DFT results

Q: What does PET-OMat-S (machine-learned potential) give for cubic ZnS?
A: The shear modulus (Hill average) is 33.53 GPa, the Young's modulus (Hill average) is 86.64 GPa, the elastic constant C11 is 96.97 GPa, the elastic constant C12 is 55.73 GPa, the elastic constant C44 is 46.44 GPa and the Poisson's ratio (Hill average) is 0.292.
In experiments on it, the shear modulus is 31.2 GPa (β), the Young's modulus is 74.5 GPa (Cleartran), the C11 is 100 GPa (sphalerite, single crystal, 298 K), the C12 is 64.8 GPa (cubic (-43m), single crystal), the C44 is 43.6 GPa (sphalerite, single crystal, 298 K) and the Poisson's ratio is 0.29 (sphalerite, CVD material).

Q: What does MACE-MPA-0 (machine-learned potential) give for CuZn3O4 (P3m1)?
A: The shear modulus (Hill average) is 31.04 GPa, the Young's modulus (Hill average) is 86.18 GPa, the elastic constant C11 is 178.2 GPa, the elastic constant C12 is 116.6 GPa, the elastic constant C13 is 95.66 GPa and the elastic constant C33 is 183.5 GPa.

Task: estimate the Stillinger-Weber (force field) result for ZnHgS2 (P3m1).
Answer: shear modulus (Hill average) 28.10 GPa, Young's modulus (Hill average) 76.10 GPa, elastic constant C11 130.3 GPa, elastic constant C12 67.38 GPa, elastic constant C13 63.95 GPa and elastic constant C33 130.1 GPa

Q: What does MACE-MPA-0 (machine-learned potential) give for CdTi4P4S (I4/mmm)?
A: The shear modulus (Hill average) is 19.83 GPa, the Young's modulus (Hill average) is 53.96 GPa, the elastic constant C11 is 84.66 GPa, the elastic constant C12 is 40.42 GPa, the elastic constant C13 is 38.14 GPa and the elastic constant C33 is 220.6 GPa.

Q: What does SevenNet-0 (machine-learned potential) give for Au?
A: The shear modulus (Hill average) is 7.97 GPa, the Young's modulus (Hill average) is 23.45 GPa, the elastic constant C11 is 143.6 GPa, the elastic constant C12 is 130.3 GPa, the elastic constant C44 is 9.01 GPa and the Poisson's ratio (Hill average) is 0.471.
Experiment gives Au (Fm-3m) a shear modulus of 27.9 GPa (polycrystal, cast block, average over directions, torsion), a Young's modulus of 78.5 GPa (fcc, hard-drawn metal), a C11 of 196 GPa (single crystal), a C12 of 159 GPa (fcc), a C44 of 42 GPa (fcc, 298 K) and a Poisson's ratio of 0.412 (isotropic-solid value).

Q: What does PET-OMat-S (machine-learned potential) give for LuVHg (I4mm) (remark: not the ground state)?
A: The shear modulus (Hill average) is 24.03 GPa, the Young's modulus (Hill average) is 64.97 GPa, the elastic constant C11 is 87.45 GPa, the elastic constant C12 is 58.94 GPa, the elastic constant C13 is 69.30 GPa and the elastic constant C33 is 90.90 GPa.

Task: estimate the DFT (PBEsol) result for Cd2SeTe (P3m1).
Answer: shear modulus (Hill average) 14.07 GPa, Young's modulus (Hill average) 38.30 GPa and energy relative to the R3m structure 2.27 meV/atom

Task: estimate the CHGNet 0.3.0 (machine-learned potential) result for wurtzite AlN (P63mc).
Answer: shear modulus (Hill average) 69.96 GPa, Young's modulus (Hill average) 189.5 GPa, elastic constant C11 314.2 GPa, elastic constant C12 181.6 GPa, elastic constant C13 162.0 GPa and elastic constant C33 309.9 GPa
As measured, it has a shear modulus of 137 GPa (ceramic, 298 K), a Young's modulus of 340 GPa (ceramic, 98% AlN), a C11 of 410 GPa, a C12 of 149 GPa (wurtzite, 298 K), a C13 of 98.9 GPa (single crystal, 300 K) and a C33 of 389 GPa (wurtzite, 298 K).

Task: estimate the DFT (PBE) result for RhCo3Si4 (R3) (remark: doubtful).
Answer: shear modulus (Hill average) 100.8 GPa, Young's modulus (Hill average) 261.6 GPa, elastic constant C11 346.2 GPa, elastic constant C12 144.4 GPa, elastic constant C13 146.9 GPa and elastic constant C33 370.1 GPa

Q: What does PET-OMat-S (machine-learned potential) give for MoN (P63/mmc)?
A: The shear modulus (Hill average) is 203.1 GPa, the Young's modulus (Hill average) is 511.9 GPa, the energy relative to the P63mc structure is 11.80 meV/atom, the Poisson's ratio (Hill average) is 0.261, the longitudinal speed of sound in a polycrystal is 8.324 km/s and the transverse speed of sound in a polycrystal is 4.737 km/s.
Experiment gives MoN (P63mc) a shear modulus of 190 GPa (ultrasonic sound velocities).

Q: What does rVV10 give for anatase HfO2 (I41/amd)?
A: The shear modulus (Hill average) is 48.22 GPa, the Young's modulus (Hill average) is 133.0 GPa, the elastic constant C11 is 355.2 GPa, the elastic constant C12 is 99.27 GPa and the elastic constant C13 is 137.7 GPa.
In experiments on HfO2 (P21/c), the shear modulus is 109.2 GPa (powder, sonic resonance at room temperature). In experiments on HfO2 (monoclinic, P21/c), the Young's modulus is 240 GPa (298 K).

Task: estimate the MACE-MPA-0 (machine-learned potential) result for V2HF (P-4m2) (remark: doubtful: it relaxed to a cell whose proportions differ from the given one's by over 8%).
Answer: shear modulus (Hill average) 33.24 GPa, Young's modulus (Hill average) 90.15 GPa, elastic constant C11 127.1 GPa, elastic constant C12 60.79 GPa, elastic constant C13 108.2 GPa and elastic constant C33 241.8 GPa

Q: What does SevenNet-l3i5 (machine-learned potential) give for ScGa2AlO6 (R3)?
A: The shear modulus (Hill average) is 84.15 GPa, the Young's modulus (Hill average) is 220.1 GPa, the elastic constant C11 is 335.2 GPa, the elastic constant C12 is 156.0 GPa, the elastic constant C13 is 111.4 GPa and the elastic constant C33 is 298.3 GPa.

Task: estimate the revPBE+D3(BJ) result for B3P2Sb (Imm2).
Answer: shear modulus (Hill average) 141.6 GPa, Young's modulus (Hill average) 322.6 GPa, Poisson's ratio (Hill average) 0.139, Vickers hardness (empirical estimate) 21.38 GPa and longitudinal speed of sound in a polycrystal 8.561 km/s

Task: estimate the PET-OMat-S (machine-learned potential) result for NaCl-type SnS.
Answer: shear modulus (Hill average) 24.27 GPa, Young's modulus (Hill average) 63.20 GPa, elastic constant C11 129.5 GPa, elastic constant C12 15.08 GPa, elastic constant C44 12.49 GPa and Poisson's ratio (Hill average) 0.302
In the lab, SnS (Pnma) shows a shear modulus of 23.11 GPa (polycrystal, 97% dense, ultrasonic speeds), a Young's modulus of 39.6 GPa (ultrasonic pulse echo) and a Poisson's ratio of 0.37 (ultrasonic pulse echo).

Q: What does DFT (PBE) give for MnSe (I-4m2)?
A: The shear modulus (Hill average) is 13.12 GPa, the Young's modulus (Hill average) is 36.10 GPa, the largest spin moment on one atom is 4.017 μB, the Poisson's ratio (Hill average) is 0.376, the longitudinal speed of sound in a polycrystal is 3.814 km/s and the transverse speed of sound in a polycrystal is 1.699 km/s.

Q: What does SevenNet-l3i5 (machine-learned potential) give for RbPF6 (R-3)?
A: The shear modulus (Hill average) is 5.10 GPa, the Young's modulus (Hill average) is 13.63 GPa, the elastic constant C11 is 21.35 GPa, the elastic constant C12 is 8.98 GPa, the elastic constant C13 is 8.32 GPa and the elastic constant C33 is 33.56 GPa.

Q: What does GFN1-xTB (tight binding) give for Sn3Si5 (P3m1)?
A: The shear modulus (Hill average) is 26.70 GPa, the Young's modulus (Hill average) is 70.52 GPa, the elastic constant C11 is 99.26 GPa, the elastic constant C12 is 45.51 GPa, the elastic constant C13 is 41.89 GPa and the elastic constant C33 is 136.0 GPa.

Task: estimate the PET-OMat-S (machine-learned potential) result for TiSiC2 (P63mc).
Answer: shear modulus (Hill average) 75.07 GPa, Young's modulus (Hill average) 196.8 GPa, elastic constant C11 317.4 GPa, elastic constant C12 109.2 GPa, elastic constant C13 90.06 GPa and elastic constant C33 344.0 GPa

Task: estimate the Stillinger-Weber (force field) result for CdHgZn2Se4 (P3m1).
Answer: shear modulus (Hill average) 26.55 GPa, Young's modulus (Hill average) 69.37 GPa, elastic constant C11 106.3 GPa, elastic constant C12 45.22 GPa, elastic constant C13 36.84 GPa and elastic constant C33 90.75 GPa

Task: estimate the MACE-MPA-0 (machine-learned potential) result for W5GeSi9 (Fmm2).
Answer: shear modulus (Hill average) 193.7 GPa and Young's modulus (Hill average) 477.5 GPa

Q: What does PET-OMat-S (machine-learned potential) give for Ba2FeTaO6 (P4/mmm) (remark: not the ground state)?
A: The shear modulus (Hill average) is 91.59 GPa, the Young's modulus (Hill average) is 226.2 GPa, the elastic constant C11 is 290.9 GPa, the elastic constant C12 is 91.03 GPa, the elastic constant C13 is 86.72 GPa and the elastic constant C33 is 194.2 GPa.

Task: estimate the GFN1-xTB (tight binding) result for SnGeSi14 (P-42m).
Answer: shear modulus (Hill average) 41.79 GPa, Young's modulus (Hill average) 107.3 GPa, elastic constant C11 123.9 GPa, elastic constant C12 61.37 GPa, elastic constant C13 62.30 GPa and elastic constant C33 124.0 GPa

Task: estimate the MACE-MPA-0 (machine-learned potential) result for AgLiTa2O6 (R3).
Answer: shear modulus (Hill average) 64.77 GPa, Young's modulus (Hill average) 163.0 GPa, elastic constant C11 208.7 GPa, elastic constant C12 61.04 GPa, elastic constant C13 68.91 GPa and elastic constant C33 197.0 GPa